| formula | symmetry | system | experiment | functional | remark | calculated electronic band gap [eV] |
|---|---|---|---|---|---|---|
| intermetallic AuCu2Sn | No. 187 | - | - | DFT (PBEsol) | - | 0.0 |
| CdCl2 | - | sheet | - | r2SCAN meta-GGA | - | 4.7 |
| hexagonal perovskite CsMgCl3 | - | biaxially strained by -3.6% in the (0001) plane, cell otherwise fixed | unstrained CsMgCl3 (P63/mmc): band gap = 8.5 eV | revPBE | - | 5.6 |
| Ga2Al5As7 | C2 | C2 order with 48% unlike pairs | - | HSE06@PBE | - | 2.1 |
| Sc7InN8 (scandium indium nitride) | No. 65 | - | - | PW91 | - | 0.2 |
| MnCuSSe | - | isolated sheet | - | HSE06 hybrid DFT | not the ground state | 0.0 |
| intermetallic AuZn3 | No. 221 | keeping the AuCu3 lattice | unstrained AuZn3 (primitive cubic, Pm-3n): band gap = 0 eV (a metal, no gap) | WC | - | 0.0 |
| PbSiCSn | No. 156 | - | - | r2SCAN+rVV10 | - | 0.0 |
| Sr2ZrTiO6 (strontium zirconium titanium oxide) | No. 87 | ε = +1% along [001], all other strain components zero | - | AM05 | - | 2.6 |
| AgTlSe2 (silver thallium selenide) | No. 119 | - | AgTlSe2 (phase not stated): band gap = 0.72 eV | DFT (PBEsol) | - | 0.0 |
| 2H-PbI2 | P-3m1 | -2.25% biaxial strain in the (0001) plane | unstrained PbI2 (hexagonal, P-3m1): band gap = 2.32 eV (298 K) | r2SCAN+D3(BJ) | - | 2.7 |
| CsCu2Br3 (cesium copper bromide) | No. 63 | under 3 GPa pressure | CsCu2Br3 (Cmcm) at ambient pressure: optical gap = 3.89 eV (powder, photoluminescence excitation peak at room temperature) | DFT-LDA | - | 1.6 |
| In2GaP3 | P3m1 | - | - | B3PW91 | - | 1.7 |
| SnGeSi2O8 | No. 10 | ε = +3% along [010], all other strain components zero | - | HSE06@PBE | - | 3.5 |
| LiBO2 | No. 122 | uniaxial [001] strain of -1.5% | unstrained LiBO2 (P21/c): optical gap = 7.56 eV (vacuum-UV transmission cutoff) | HSE06@PBE | - | 9.3 |
| ZrS2 (zirconium sulfide) | - | isolated sheet, +1% in-plane biaxial strain | - | HSE06@PBE | - | 2.3 |
| Pb5SnSe6 (lead tin selenide) | No. 10 | biaxially strained by +1.6% in the (010) plane, cell otherwise fixed | - | HSE06 hybrid DFT | - | 0.5 |
| wurtzite BP | P63mc | +3% uniaxial strain along [11-20], other dimensions held | unstrained BP (sphalerite): band gap = 2.1 eV (298 K, approximate) | GW (G0W0@PBE) | - | 1.4 |
| CdHg3Se4 (cadmium mercury selenide) | No. 215 | -1.5% biaxial strain parallel to (001) | - | PBEsol0 | - | 0.0 |
| RuCoIrNiSi8 | Pmm2 | - | - | DFT (PBE) | - | 0.0 |
| CaAl2HfO6 (calcium aluminum hafnium oxide) | No. 44 | uniaxial [100] strain of -1.2% | - | HSE06@PBE | - | 6.1 |
| Sr2ZrPbO6 (strontium zirconium lead oxide) | No. 38 | - | - | r2SCAN meta-GGA | - | 1.3 |
| zinc blende AlP | - | +3% biaxial strain parallel to (111) | unstrained AlP (F-43m): band gap = 2.45 eV (300 K, indirect) | HSE06@PBE | - | 2.1 |
| intermetallic MnFe3 | No. 166 | biaxially strained by +1% in the (11-20) plane, cell otherwise fixed | - | DFT (PBEsol) | - | 0.0 |